Computed values

Crystal & Symmetry & Case & lab value & Method & Result \\
\hline
magnesium boron nitride (Mg$_3$BN$_3$) & P4/mmm, No. 123 & neutral Mg monovacancy (5-fold site), 56-atom cell, from the pure elements & - & r²SCAN+rVV10 & defect formation energy 3.35 eV \\
InGaS$_3$ & P6$_1$, No. 169 & - & band gap 2.73 eV (imaging spectroscopic ellipsometry) & DD-r²SCANH & calculated widest DOS gap near the Fermi level E$_F$ 3.776 eV; calculated energy separation between the highest filled and lowest empty states 3.776 eV \\